First-principles data

CHGNet 0.3.0 (machine-learned potential) run on InGaPSb (Pmm2), (001) plane strained biaxially by -2.4% (remark: doubtful: it relaxed to a cell whose proportions differ from the given one's by over 8%; without LO-TO splitting) finished: ω_max(Γ) = 220 1/cm
DFT-PBEsol run on MgAg (R3̄m) finished: near-Fermi-level density of states (DOS, window half-width ≈ 0.2 eV) = 0.320 states/eV per atom
DFT-PBE run on TiHfSi₄ (F222) finished: near-Fermi-level density of states (DOS, window half-width ≈ 0.2 eV) = 0.337 states/eV per atom
Stillinger-Weber (force field) run on Cd₄SSe₂Te (Pmm2), uniaxially strained by +1% along [010] finished: volume = 28.5 Å3/atom
DFT (LDA) run on AgCrSe₂ (R3m), alternating spin-up and spin-down (0001) planes finished: largest atomic spin magnetic moment = 3.085 μB [experimental value: AgCrSe2 (layered R3m, ordered Ag): ordered moment = 2.58 μB (for Cr, 1.5 K, neutron powder diffraction)]
DFT-PBEsol run on CaH₁₂O₆Br₂ (P321), uniaxially strained by +0.5% along [0001] finished: unit-cell edge length a = 7.995 Å, c = 3.941 Å, volumetric mass density = 2.344 g cm⁻³, average nearest-neighbor distance = 1.183 Å, minimum distance from Ca to its nearest neighbors = 2.421 Å, maximum first-shell Ca–neighbour separation r_max = 2.567 Å [experimental value: unstrained CaH12O6Br2 (P321): a = 8.164, c = 4.016 Å (single crystal, X-ray diffraction), density = 2194 kg/m³ (297 K)]
DFT-PBEsol run on Co₃Fe₂Ni₅ (P4/mmm) finished: near-Fermi-level density of states (DOS, window half-width ≈ 0.2 eV) = 1.396 states/eV per atom, degree of spin polarisation around EF = -78.00 %, largest atomic spin magnetic moment = 2.794 μB
DFT-PBE run on In₂PAs (P4̄m2) finished: unit-cell edge length a = 4.292 Å, c = 6.072 Å, volumetric mass density = 4.982 g cm⁻³, average nearest-neighbor distance = 2.614 Å, minimum distance from In to its nearest neighbors = 2.599 Å, maximum first-shell In–neighbour separation r_max = 2.659 Å
DFT-PBE run on monoclinic AgO, (001) biaxial strain, ε∥ = +1.6%, ε⊥ = 0 finished: average nearest-neighbor distance = 2.073 Å, minimum distance from Ag to its nearest neighbors = 2.053 Å, maximum first-shell Ag–neighbour separation r_max = 2.132 Å
GW (G₀W₀@PBE) run on YNbO₄ (P4̄m2), at 8 GPa finished: calculated E_gap = 2.70 eV [experimental value: YNbO4 (C2/c): optical gap = 4.4 eV (at an unstated temperature, from Tauc plots of transmittance, on a single crystal)]
DFT-PBE run on Mo₂SSe₃, two-dimensional (2D) nanosheet, uniaxial strain of -1.5% parallel to the shortest primitive vector finished: strain-induced change in total energy = 2.460 meV/atom, in-plane uniaxial stress (+ tensile, − compressive) = -1.710 N/m
MACE-MPA-0 (machine-learned potential) run on MnNi₃Al₂ (I4/mmm), I4/mmm configuration, 67% heteroatomic pairs finished: aggregate shear-wave velocity VS = 2.866 km s⁻¹, θD from elastic constants = 416.7 K
DFT-PBE run on Y₃TaO₇ (Cmcm), (001) plane strained biaxially by +1% finished: hole conductivity effective mass (directional harmonic mean) = 1.742 m₀, strain-induced change in total energy = 2.089 meV/atom, average in-plane stress (tensile positive) = 2.708 GPa
DFT-PBEsol run on W₄Se₅Te₃ (Cm) finished: calculated E_gap = 0.76 eV
PET-MAD-S 1.6 (machine-learned potential) run on InBAsSb (R3m) finished: shear modulus (VRH average) = 41.71 GPa, E_Hill = 103.4 GPa, stiffness matrix element C11 = 116.7 GPa, stiffness matrix element C12 = 31.75 GPa, stiffness matrix element C13 = 35.13 GPa, stiffness matrix element C33 = 167.2 GPa
DFT-r2SCAN run on SiGe (Pmna), (001) plane strained biaxially by -2% (remark: without LO-TO splitting) finished: ω_max(Γ) = 513 1/cm [experimental value: Si0.5Ge0.5 (diamond-type random alloy, Fd-3m): highest zone-centre phonon = 490 cm⁻¹ (film, 300 K, Raman scattering)]